First-principles data

zinc copper silicide ZnCuSi (space group P-62m, No. 189) by SevenNet-0 (machine-learned potential) → min. optical phonon freq. at Γ (imag. as negative) 48.53 cm^-1
gold bismuth fluoride AuBiF₄ (space group Cmmm, No. 65) by SevenNet-l3i5 (machine-learned potential) (remark: doubtful: it relaxed to a cell whose proportions differ from the given one's by over 8%) → enthalpy of formation -1.69 eV/atom
AgCrSSe (space group R3m, No. 160), ε_[0001] = +1.5%, uniaxial by DFT (PBEsol) → magnetization M 0.75 μB per atom
beryllium hafnium aluminum antimonide Be₂Hf₂AlSb (space group P-6m2, No. 187), (0001) in-plane biaxial strain of +1.6%, no out-of-plane cell relaxation by PET-OMAD-S (machine-learned potential) → E_strain 6.448 meV atom⁻¹, average of the two in-plane principal stresses (tension taken as positive) 3.821 GPa
BTO (BaTiO₃) (space group Pm, No. 6), biaxial ε_∥ = +1.5%, (001) plane by GW (G0W0 from PBE) → calculated VBM–CBM gap 3.17 eV [experiment: unstrained BaTiO3 (perovskite, P4mm): band gap 3.3 eV (approximate)]
In3Ga2P4As (space group R3m), -0.75% uniaxial strain along [0001] by SevenNet-0 (machine-learned potential) → atomic volume 24.6 Å³ per atom
Na3SbSeS3 (space group R3m), -2.25% biaxial strain in the (0001) plane, other dimensions held by HSE06@PBE → calculated smallest direct gap 2.783 eV
YGaN2 (space group P3m1), -2.4% biaxial strain in the (0001) plane by DFT (PBEsol) → atomic volume 14.3 Å³ per atom
lanthanum rhodium silicide LaRhSi₃ (space group I4mm, No. 107), shear strain of +1.2% between the [100] and [001] directions by DFT (PBEsol) (remark: without LO-TO splitting) → top zone-centre optical mode 369 cm^-1
Y2OSe2, sheet by optB88-vdW → conduction band minimum below the vacuum level 4.84 eV
yttrium scandium indium nitride YScInN₃ (space group I4mm, No. 107) by GW (G0W0 from PBE) → calculated smallest direct gap 1.456 eV
palladium manganese nickel oxide Pd₂MnNiO₄ (space group C2/m, No. 12) by DFT (PBEsol) → magnetization M 0.55 μB per atom
bismuth(III) selenide (Bi₂Se₃) (space group Pnma, No. 62), biaxial ε_∥ = -1.6%, (010) plane by GFN1-xTB (tight binding) → atomic volume 24.8 Å³ per atom [experiment: unstrained Bi2Se3 (Pnma): volume 28.11 Å³/atom (diffraction)]
half-Heusler ZrCoSb (space group F-43m), on the lattice of ZrCoBi by DFT (PBEsol) → m_h* (harmonic average over directions) 1.279 m_e, highest spin moment of any atom 0.000 μB
indium monotelluride (InTe) (space group P-6m2, No. 187) by PET-MAD-S 1.6+D3(BJ) (machine-learned potential) → atomic volume 35.2 Å³ per atom [experiment: InTe (Fm-3m): volume 29.22 Å³/atom (diffraction)]
HAuO2 (space group Pnma), at 10 GPa by revPBE+D3(BJ) (remark: doubtful: it includes the strain energy of another functional's geometry) → enthalpy relative to the Pmn21 phase -65.81 meV atom⁻¹
platinum cobalt nickel silicide Pt₆CoNiSi₈ (space group Cm, No. 8), biaxial ε_∥ = +3%, (001) plane by DFT (LDA) → DOS within ~0.4 eV of E_F 0.299 states/eV per atom
lead hafnium titanium sulfide Pb₂HfTiS₆ (space group Pmm2, No. 25) by DFT (PBE) → calculated VBM–CBM gap 0.61 eV
magnesium mercury sulfide MgHgS₂ (space group R3m, No. 160) by rev-vdW-DF2 → crystal density 5.444 g/cm³, mean NN distance 2.512 Å, lattice constant a 3.816 Å, c-axis lattice parameter 20.97 Å, average Mg-site bond length (3 nearest neighbors) 2.510 Å
Pb₃Ge₂Si (space group P3m1, No. 156), P = 0.5 GPa by WC → DOS within ~0.2 eV of E_F 0.156 states/eV per atom
yttrium orthoaluminate (YAlO₃) (space group C2/m, No. 12) by DFT (r2SCAN) → calculated smallest direct gap 4.552 eV
potassium antimonide (K₃Sb) (space group P6₃/mmc, No. 194) by GLLB-SC (remark: doubtful) → m_h* (harmonic average over directions) 2.096 m_e
copper iodide (CuI), nanosheet by LDA (VWN) → electron effective mass 0.33 m_e
Ir-Co-Ga compound IrCo₂Ga₃ (space group P4/mmm, No. 123), P = 9 GPa by DFT (PBEsol) → lattice constant a 2.886 Å, c-axis lattice parameter 8.499 Å, crystal density 12.18 g/cm³, mean NN distance 2.460 Å, shortest bond length from Ga to its first coordination sphere 2.435 Å, first-shell Ga bond distance (max.) 3.131 Å